Calculated properties

At the r²SCAN level, ordered Hf$_{0.5}$Ti$_{0.5}$O$_2$ (space group I-4m2) shows an average electronic part of the relative permittivity of 4.941, a long-wavelength index of refraction (isotropic average) of 2.223 and a Δn (n$_e$ − n$_o$) of -0.122. As measured, Hf0.5Ti0.5O2 (orthorhombic, Pbcn) has a refractive index of 2.2 (film, at 550 nm, annealed, XPS Hf:Ti 0.38:0.62).
At the PBEsol level, CsBeP (space group P6$_3$/mmc) (remark: doubtful) shows an average electronic part of the relative permittivity of 8.167, a mean κ$_{lat}$ (T = 300 K) of 11.43 W/(m K), a κ$_L$ perpendicular to c at room temperature of 14.69 W/(m K), an average lattice thermal conductivity of the isotopically pure crystal at room temperature of 11.43 W/(m K) and a long-wavelength index of refraction (isotropic average) of 2.858.
According to PBEsol, ordered BaSe$_{0.5}$Te$_{0.5}$ (space group R-3m) (keeping the Pb$_2$SeTe lattice) (remark: doubtful) has an average electronic part of the relative permittivity of 7.596 and a long-wavelength index of refraction (isotropic average) of 2.756.
At the BLYP level, SrCaSc4O8 (space group F-43m) shows an average electronic part of the relative permittivity of 4.041, a long-wavelength index of refraction (isotropic average) of 2.010 and a Δn (n$_e$ − n$_o$) of 0.000.
According to r²SCAN, ordered RbIn$_2$I$_{0.5}$Cl$_{0.5}$Br$_2$ (space group Cmmm) has an average electronic part of the relative permittivity of 4.282 and a long-wavelength index of refraction (isotropic average) of 2.069.
At the PBEsol level, CaTlInBr4 (space group Cm) shows an average electronic part of the relative permittivity of 4.383 and a long-wavelength index of refraction (isotropic average) of 2.093.
According to r²SCAN+D4, CaZn$_3$SeTe$_3$ (space group R3m) (under 2 GPa pressure) has an average electronic part of the relative permittivity of 6.539 and a long-wavelength index of refraction (isotropic average) of 2.557.
At the PBEsol level, Au$_2$AlAsS$_4$ (space group P1) shows an average electronic part of the relative permittivity of 8.011 and a long-wavelength index of refraction (isotropic average) of 2.830.
According to PBEsol, Cs$_2$Rb$_2$BeAsP (space group R3m) (+0.75% (0001) biaxial strain) (remark: doubtful) has an average electronic part of the relative permittivity of 4.940 and a long-wavelength index of refraction (isotropic average) of 2.223.
According to LDA, Mg4BiSbAs2O12 (space group Amm2) has an average electronic part of the relative permittivity of 3.590 and a long-wavelength index of refraction (isotropic average) of 1.895.
According to r²SCAN, InGaP2 (space group Cmmm) has an average electronic part of the relative permittivity of 8.979 and a long-wavelength index of refraction (isotropic average) of 2.996.
At the r²SCAN level, Lu$_4$N$_2$Te$_2$Se (space group C2/m) shows an average electronic part of the relative permittivity of 7.447 and a long-wavelength index of refraction (isotropic average) of 2.729.
At the PBEsol level, Li$_2$CdSiS$_2$Te$_2$ (space group Fmm2) (remark: doubtful) shows an average electronic part of the relative permittivity of 6.329 and a long-wavelength index of refraction (isotropic average) of 2.516.
According to r²SCAN, ordered CsSnBr$_{2.5}$Cl$_{0.5}$ (space group Pmc2$_1$) has an average electronic part of the relative permittivity of 3.720 and a long-wavelength index of refraction (isotropic average) of 1.929.
At the PBEsol level, chalcopyrite silver gallium sulfide (space group I-42d) (-3% (001) biaxial strain) (remark: doubtful) shows an average electronic part of the relative permittivity of 7.752 and a long-wavelength index of refraction (isotropic average) of 2.784. Experiment gives unstrained AgGaS2 (I-42d) an electronic permittivity of 5.7 (optical reflectivity). Experiment gives unstrained AgGaS2 (chalcopyrite, I-42d) a refractive index of 2.4 (mid-infrared).
According to PBEsol, ordered Mg$_{0.2}$Cd$_{0.8}$Se$_{0.2}$Te$_{0.8}$ (space group Imm2) (remark: doubtful) has an average electronic part of the relative permittivity of 7.962, a mean κ$_{lat}$ (T = 300 K) of 3.490 W/(m K), an average lattice thermal conductivity of the isotopically pure crystal at room temperature of 3.534 W/(m K) and a long-wavelength index of refraction (isotropic average) of 2.822.